| crystal | symmetry | case | theory | remark | result | lab value |
|---|---|---|---|---|---|---|
| AlTaWO7 | C2 | NM calculation | r²SCAN+rVV10 | - | ρ 7.82 g/cm³; crystal binding energy relative to isolated atoms 6.87 eV/atom | - |
| Nb7Fe6B8 | P6/m | - | r2SCAN | - | B0 233 GPa | - |
| BiInO3 | Cmc2_1 | - | r2SCAN | - | V/N 13.9 Å3/atom | BiInO3 (Pna21): volume 13.99 Å³/atom (diffraction) |
| Eu3Dy2Si3 | Cmm2 | - | r2SCAN | 4f moments left out; the magnetic order is undecided | total magnetic moment per atom 2.76 Bohr magnetons per atom | - |
| SrHgSn | P6_3mc | (20-23) surface | r²SCAN+rVV10 | - | specific surface energy 0.88 J m⁻² | - |
| Sr2CuO3 | Immm | - | r2SCAN | - | elastic shear modulus 61 GPa; elastic modulus 153 GPa | - |
| Cd3Fe9O16 | Cc | - | r²SCAN+U | the magnetic order is undecided | total magnetic moment per atom 0.00 Bohr magnetons per atom | - |
| W3CrPt8 | Pmmm | - | r2SCAN | - | B0 285 GPa | - |
| CaNi4Ga2 | P4_2/mnm | (201) surface, NM calculation | r2SCAN | - | work function 3.28 eV | - |
| Ag(BF4)F | P4/n | - | HSE06 | - | computed minimum direct energy gap 2.89 eV | - |
| Mn2GaB2 | Cmmm | - | r2SCAN | - | V/N 9.9 Å3/atom | - |
| Ti2GeO2 | P6_3/m | - | r2SCAN | - | ρ 5.17 g/cm³; formation energy ΔEcp relative to the most competing phases 173 meV/atom; crystal binding energy relative to isolated atoms 5.91 eV/atom; total density of states (TDOS) at EF 0.46 per eV per atom | - |
| BaZrSnO5 | C2/m | - | r2SCAN | - | total magnetic moment per atom 0.00 Bohr magnetons per atom | - |
| SrHfN2 | P4/nmm | - | r2SCAN | - | formation energy -1.62 eV/atom | - |
| Ca3RuCu2 | Pmmm | - | r2SCAN | - | total magnetic moment per atom 0.00 Bohr magnetons per atom | - |
| Mn2CrSbS6 | C2/c | - | r²SCAN+U+rVV10 | - | V/N 20.6 Å3/atom | - |
| YFeBC | Pmc2_1 | - | r2SCAN | - | computed band-gap energy 0.00 eV | - |
| KCaLaGd2Y2O5Cl6 | Cm | - | r2SCAN | - | largest atom-resolved magnetic moment 6.87 μ_B; magnetisation μ0M 0.00 T; ferromagnetic stabilization energy relative to the lowest competing magnetic order -33 meV per magnetic atom | - |
| FeTaO4 | I41md | - | r²SCAN+U | - | total magnetic moment per atom 0.00 Bohr magnetons per atom | - |
| Rb2PtCr2Se4 | Fmmm | - | r²SCAN+rVV10 | - | elastic shear modulus 11 GPa; elastic modulus 30 GPa | - |
| BaCu3 | P-3 | no spin | r2SCAN | - | ρ 5.77 g/cm³; crystal binding energy relative to isolated atoms 3.38 eV/atom; total density of states (TDOS) at EF 0.584 per eV per atom | - |
| Ni4Bi2S | P1 | - | r²SCAN+rVV10 | - | ρ 9.30 g/cm³; formation energy ΔEcp relative to the most competing phases 83 meV/atom; crystal binding energy relative to isolated atoms 4.07 eV/atom; total density of states (TDOS) at EF 0.71 per eV per atom | - |
| NiBe | P2_13 | (100) surface, NM calculation | r2SCAN | - | work function 4.92 eV | - |
| FePtInO5 | Cc | - | r²SCAN+U | - | V/N 11.6 Å3/atom | - |